DFT results

| Crystal | Space group | System | Method | Remark | Volume per atom [Å^3/atom] | measured |
|---|---|---|---|---|---|---|
| orthorhombic Cu₂HgSiO₄ | Pmn2₁ | - | SevenNet-l3i5 (machine-learned potential) | - | 13 | - |
| Pt2Li | Fd-3m | - | SCAN+rVV10 | - | 16 | volume = 18.29 Å³/atom (diffraction) |
| GeSi5 | C222 | +1.5% biaxial strain in the (001) plane | MACE-MPA-0 (machine-learned potential) | - | 21 | - |
| TiCo | Pm-3m | -2% biaxial strain in the (110) plane | BEEF-vdW | - | 13 | - |
| rhombohedral TiWCN | R3m | - | SevenNet-0 (machine-learned potential) | doubtful: it relaxed to a cell whose proportions differ from the given one's by over 8% | 10 | - |
| cubic Ti₄Rh₄Sb₃As | P4̄3m | - | SevenNet-l3i5 (machine-learned potential) | - | 19 | - |
| SnSb3 | R-3m | - | revTPSS | - | 29 | - |
| rhombohedral Eu₃HgSTe₃ | R3m | +1% (112̄0) biaxial strain | GGA-PBEsol | - | 30 | - |